TiPtS$_{2}$Se$_{2}$ (Pm), point defect $\mathrm{V_{S}}$ (q = 0) (next to 1 Pt and 2 Ti), 24 atoms/cell by r2SCAN+rVV10 (remark: doubtful: the cells may differ in a second way, such as a distortion that only some of them made, so their differences needn't come from the stated change) -> avg. 1NN radial relaxation around the defect (+ outward, − inward) 0.387 Å
BaPt$_{2}$GeBi (P2$_{1}$/m), (100) facet, 19.1 Å thick by MS-PBEl -> average DOS within approximately ±0.2 eV of the Fermi level 0.467 states/eV per atom
ZrWCoSi$_{2}$ (I$\bar{4}$m2), point defect $\mathrm{Mo_{W}}$, site fraction 1/5 by PBEsol+DMFT -> long-time d-shell moment in the paramagnet (maximum over sites) 0.563 μ_B, instantaneous d-shell moment (maximum over sites) 1.717 μ_B
CaNiCuSi$_{2}$ (I$\bar{4}$m2), point defect $\mathrm{V_{Ca}}$ (q = 0), 25 atoms/cell by r2SCAN+rVV10 -> average DOS within approximately ±0.4 eV of the Fermi level 0.481 states/eV per atom
LaZrTe$_{3}$ (C2/m), point defect $\mathrm{V_{Te}}$ (q = 0) (3-fold site), 30 atoms/cell by HSE06 -> average DOS within approximately ±0.4 eV of the Fermi level 0.456 states/eV per atom
half-Heusler UNiSn by PBEsol -> average DOS within approximately ±0.4 eV of the Fermi level 2.084 states/eV per atom, spin polarization near the Fermi level 82.05 %, maximum local spin moment 1.739 μ_B
Zr$_{3}$TiC$_{2}$Sn$_{2}$ (P3m1), point defect $\mathrm{V_{Zr}}$ (q = 0) (site 2 of 3), 32 atoms/cell by TPSS -> average DOS within approximately ±0.4 eV of the Fermi level 0.367 states/eV per atom
Ag$_{2}$SnSe$_{3}$ (Fdd2), point defect $\mathrm{Cd_{Ag}}$ (site 1 of 3), site fraction 1/8 by PBEsol -> substitution energy E$_{sub}$ -0.43 eV
AlB2-type VB2 (P6/mmm), (10-11) surface, 7.8 Å film by PBEsol -> work function 4.72 eV [observed: VB2 (P6/mmm): work function = 3.98 eV (extrapolated to 0 K from linear high-temperature dependence)]
Ba$_{3}$Ag$_{5}$ (Cmcm), (110) facet, 8.9 Å thick by HSE06 -> average DOS within approximately ±0.2 eV of the Fermi level 0.500 states/eV per atom
Al$_{2}$InSb$_{3}$ (Cmc2$_{1}$) by PBEsol0 -> volume 30.2 Å^3/atom
Sc2Rh5CuB2 (P4/mbm), Ga-on-B substitution (Ga_B), site fraction 1/8 by PET-OMat-S (machine-learned potential) -> substitution energy E$_{sub}$ 1.16 eV
Sr$_{2}$Au$_{4}$InGa$_{3}$ (P$\bar{4}$m2), point defect $\mathrm{V_{Sr}}$ (q = 0), 30 atoms/cell by MS1 -> average DOS within approximately ±0.4 eV of the Fermi level 0.431 states/eV per atom
In$_{4}$GaP$_{4}$As (I$\bar{4}$m2), point defect $\mathrm{As_{In}}$ (q = 0) (next to 4 P), 30 atoms/cell by HSE06 -> calculated largest gap near E$_{F}$ 0.635 eV, calculated energy gap between occupied and unoccupied states 0.635 eV
Mo$_{3}$VTe$_{8}$ (P$\bar{6}$m2), point defect $\mathrm{Vac_{Te}}$ (q = 0) (site 3 of 4), pure-element reservoirs, 36-atom supercell by HSE06 (remark: doubtful: it includes the strain energy of another functional's geometry) -> formation enthalpy 1.79 eV
BaZnAl$_{3}$, (100)-oriented film, ~13 Å thick by HSE06 -> calculated energy gap 0.00 eV
TiNb$_{5}$Ge$_{3}$ (R3) by MS1 -> volume 17.9 Å^3/atom
TiTaPt$_{2}$AlCu$_{3}$ (Pmm2) by PET-OMat-S (machine-learned potential) -> volume 14.5 Å^3/atom
YSc$_{4}$Hf (Amm2) by PBEsol -> B$_{0}$ 60 GPa
Ag$_{2}$Au$_{7}$Cu (Pm) by r2SCAN+SOC (remark: doubtful: it includes the strain energy of another functional's geometry) -> E$_{f}$ -0.04 eV per atom
Mg$_{3}$Zn$_{3}$S$_{4}$Se$_{2}$ (Cm) by r2SCAN0 -> calculated largest gap near E$_{F}$ 4.396 eV, calculated energy gap between occupied and unoccupied states 4.396 eV
KN$_{3}$ (R$\bar{3}$m) by PBEsol -> volume 19.8 Å^3/atom [observed: KN3 (I4/mcm): volume = 16.62 Å³/atom (diffraction)]
SrZrO3 (Pnma), C substituting for O (site 1 of 2), 1 in 24 by HSE06 -> calculated largest gap near E$_{F}$ 2.180 eV, calculated energy gap between occupied and unoccupied states 2.180 eV, total magnetization of the cell 2 μ_B
LaH2F (P63mc) by HSE06 -> calculated energy gap 3.70 eV